First-principles data

Calculations on Ga2AlN3 (Imm2) (+0.5% (001) biaxial strain) with rev-vdW-DF2 yield a theoretical energy gap of 2.37 eV. Measurements on Ga2AlN3 (alloy, P63mc) find a band gap of 4.09 eV (film, photoluminescence peak).
Calculations on scandium orthoaluminate (R3m) (-1% axial strain in the [11-20] direction) with rev-vdW-DF2 yield a theoretical energy gap of 4.01 eV.
Calculations on TiZrHf2Si4 (Pm) with revPBE yield a theoretical energy gap of 0.00 eV.
With GW (G0W0@PBEsol), we obtain for Al2AsP (P-4m2) (-3% axial strain in the [001] direction) a theoretical energy gap of 1.76 eV.